## H6 Ir1 Pb1 Rb1 (space group No. 216)
DFT-LDA results
V/N: 13 Å3/atom

## Cs2 F5 O1 P1 (space group No. 107)
HSE06 hybrid DFT results
calculated E_gap: 6.4 eV

## Ir3 Rh1 Ta2 Ti2 (space group No. 69)
MACE-MPA-0 (machine-learned potential) results
lowest zone-centre optic mode frequency (negative when imaginary): 31.91 cm-1

## Pt1 S4 Zr1 (space group No. 8)
r2SCAN+D3(BJ) results
V/N: 20 Å3/atom

## C1 N1 Nb1 V1 (space group No. 109)
DFT (PBEsol) results
lowest zone-centre optic mode frequency (negative when imaginary): 130.7 cm-1

## Al2 As1 Sb1 (space group No. 25)
r2SCAN meta-GGA results
effective mass of electrons: 0.27 m0

## Ta3 Zn2 Zr1 (space group No. 42)
r2SCAN meta-GGA results
ρ(300 K): 79 micro-ohm cm

## At1 H4 N1 (space group No. 44)
DFT (PBEsol) results
effective mass of electrons: 0.28 m0

## strontium telluride (SrTe) (space group No. 194)
GLLB-SC results
calculated E_gap: 3.7 eV
measured: SrTe (Fm-3m): smallest direct gap = 3.6 eV (optical spectroscopy)

## B1 Ir2 Ni1 Sc1 (space group No. 123)
DFT (PBEsol) results
average DOS within approximately ±0.2 eV of the Fermi level: 0.186 states/eV per atom
Hill-averaged shear modulus G_H: 102.6 GPa
Young's modulus (Voigt–Reuss–Hill average): 268.2 GPa
elastic stiffness c11: 478.2 GPa
elastic stiffness c12: 151.5 GPa
elastic stiffness c13: 117.1 GPa

## Al1 C1 Ta1 Ti1 (space group No. 186)
HSE12s results
average DOS within approximately ±0.2 eV of the Fermi level: 0.290 states/eV per atom

## Co1 Lu1 Si1 (space group No. 129)
HISS results
elastic stiffness c33: 153.0 GPa
elastic stiffness c44: 85.96 GPa
Poisson's ratio (Voigt–Reuss–Hill average): 0.203
polycrystalline longitudinal sound velocity: 5.142 km/s
v_t (polycrystal): 3.140 km/s
elastic Debye temperature θ_D: 407.4 K

## Ca2ZnAl (space group Cmcm)
r2SCAN meta-GGA results
heat of formation: -0.3 eV per atom

## ZnInGaTe2Se2 (space group C2)
PBEsol+U+D3(BJ)-ATM results
remark: doubtful
ε(0): 13

## Ba1 Lu2 O4 (space group No. 63)
HSE06 hybrid DFT results
lowest zone-centre optic mode frequency (negative when imaginary): 45.81 cm-1

## Pb5 Rh4 Sn3 (space group No. 215)
SevenNet-l3i5 (machine-learned potential) results
remark: without LO-TO splitting
top zone-centre optical mode: 125 cm-1

## Ca1 Ni4 O8 (space group No. 166), biaxially strained by +1% in the (0001) plane
r2SCAN meta-GGA results
remark: without LO-TO splitting
top zone-centre optical mode: 634 cm-1

## PbSnO3 (space group Pnma)
SevenNet-l3i5 (machine-learned potential) results
V/N: 14 Å3/atom
measured: PbSnO3 (Fd-3m): volume = 15.39 Å³/atom (diffraction)

## LaCoZn (space group P-6m2)
HSE06 hybrid DFT results
remark: doubtful: the cell is unstable against strain in DFT
elastic stiffness c11: 48.19 GPa
elastic stiffness c12: 148.4 GPa
elastic stiffness c13: 56.38 GPa
elastic stiffness c33: 86.52 GPa
elastic stiffness c44: 20.06 GPa

## La1 Mg1 N1 O1 (space group No. 26)
DD-RSH-CAM results
calculated E_gap: 2.5 eV

## Cu4 In2 Ti1 Zr1 (space group No. 123)
SCAN results
average DOS within approximately ±0.2 eV of the Fermi level: 0.380 states/eV per atom

## Ge2 O6 Sn1 (space group No. 46)
HSE06 hybrid DFT results
calculated lowest direct band-gap energy E_dir: 4.250 eV

## Ru4Al3Ga (space group Im-3m)
DFT-LDA results
heat of formation: -0.5 eV per atom

## ScTi2N3 (space group P-3m1), on the lattice of ScHf2N3
HISS+SOC results
calculated E_gap: 0.0 eV